Computed values

Task: estimate the r2SCAN meta-GGA result for Au2CdGeS4 (No. 31) ((100)-plane biaxial strain: +1.6%).
Answer: electron effective mass 0.46 m₀

Q: What does SevenNet-l3i5 (machine-learned potential) give for magnesium metaborate (No. 87)?
A: The mean atomic volume is 10.0 Å³/atom.

Task: estimate the SCAN result for KIrS2 (No. 194).
Answer: directionally averaged hole effective mass (harmonic mean) 0.912 m₀

Q: What does SCAN give for HfIrCuIn (No. 216)?
A: The calculated electronic band gap is 0.00 eV.

Q: What does HSE06 hybrid DFT give for hexagonal hafnium diboride (remark: doubtful: it includes the strain energy of another functional's geometry)?
A: The heat of formation is -1.12 eV atom⁻¹.
Measurements on HfB2 (P6/mmm) find a formation enthalpy of -80 kcal/mol (298 K).

Task: estimate the PBEsol+D3 result for MgHgGe2P4 (No. 82) (under uniaxial strain of -1.2% in the [001] direction).
Answer: directionally averaged hole effective mass (harmonic mean) 0.260 m₀, E_strain 0.502 meV/atom and σ_uniaxial (tensile > 0) -0.598 GPa

Q: What does r2SCAN meta-GGA give for ScAgHfTe4 (Imma)?
A: The mean atomic volume is 31.0 Å³/atom.

Task: estimate the TASK result for antimony telluride (No. 42).
Answer: directionally averaged hole effective mass (harmonic mean) 0.178 m₀
As measured, Sb2Te3 (trigonal, R-3m) has a hole mass of 0.34 m_e (density-of-states).

Q: What does r2SCAN meta-GGA give for VMnIrNi (No. 47) (remark: doubtful)?
A: The B_0 is 195 GPa.

Task: estimate the HSE06+D3 result for SbAlCl6 (No. 12) ((010)-plane biaxial strain: -1%).
Answer: longest Sb bond length in the first coordination shell 2.317 Å and ε_zz (z normal to the (010) plane) 1.446 %

Task: estimate the r2SCAN meta-GGA result for CaLa2Zn6 (No. 191) (under uniaxial strain of -1.5% in the [0001] direction).
Answer: mean transverse strain ε_trans 0.360 %

Q: What does r2SCAN+rVV10 give for C10H14O4Pt (No. 2) ((001)-plane biaxial strain: +0.5%)?
A: The mean atomic volume is 9.1 Å³/atom.
Measurements on unstrained C10H14O4Pt (P-1) find a volume of 9.54 Å³/atom (200 K, diffraction).

Task: estimate the Stillinger-Weber (force field) result for Cd5Hg3S8 (P3m1) (P3m1 order with 25% unlike pairs).
Answer: mean atomic volume 25.0 Å³/atom

Q: What does DFT-LDA give for K2OsBr6 (Fm-3m)?
A: The DOS within ~0.2 eV of E_F is 0.598 states/eV per atom, the spin polarisation near the Fermi level is -81.97 % and the maximum local spin moment is 1.367 μ_B.

Q: What does r2SCAN meta-GGA give for palladium diphosphide (No. 205)?
A: The B_0 is 154 GPa.

Q: What does PET-OMat-S (machine-learned potential) give for WVSiGe3 (No. 5)?
A: The mean atomic volume is 14.7 Å³/atom.

Q: What does MS-PBEl give for Mg3Be2Se3Te2 (No. 160) (under 4 GPa)?
A: The DOS within ~0.2 eV of E_F is 0.057 states/eV per atom.

Q: What does HSE06 hybrid DFT give for TiCo (No. 221) (under uniaxial strain of -1.2% in the [111] direction)?
A: The calculated electronic band gap is 0.00 eV.
Measurements on unstrained TiCo (Pm-3m) find a band gap of 0 eV (a metal, no gap).

Q: What does rVV10 give for Sn2VReS8 (No. 44) (remark: without LO-TO splitting)?
A: The highest-frequency Γ mode without LO–TO splitting is 387 cm⁻¹.

Q: What does HSE06 hybrid DFT give for Sr4N2FBr (No. 166)?
A: The mean atomic volume is 21.7 Å³/atom.

Task: estimate the DFT (PBEsol) result for Co3CuAl4 (No. 10).
Answer: heat of formation -0.40 eV atom⁻¹

Task: estimate the DFT-LDA result for Hf5Co4Ge (No. 123) (remark: doubtful).
Answer: net magnetic moment μ 0.00 μ_B/atom

Q: What does DFT (PBEsol) give for ZnMgSe2 (No. 8) (Pm-ordered)?
A: The ΔE vs. Pmc21 order is 6.325 meV/atom.

Task: estimate the DFT (PBEsol) result for Cu2MgCl4 (No. 39) (under 1.5 GPa).
Answer: longest Mg bond length in the first coordination shell 2.355 Å and relative volume variation -5.711 %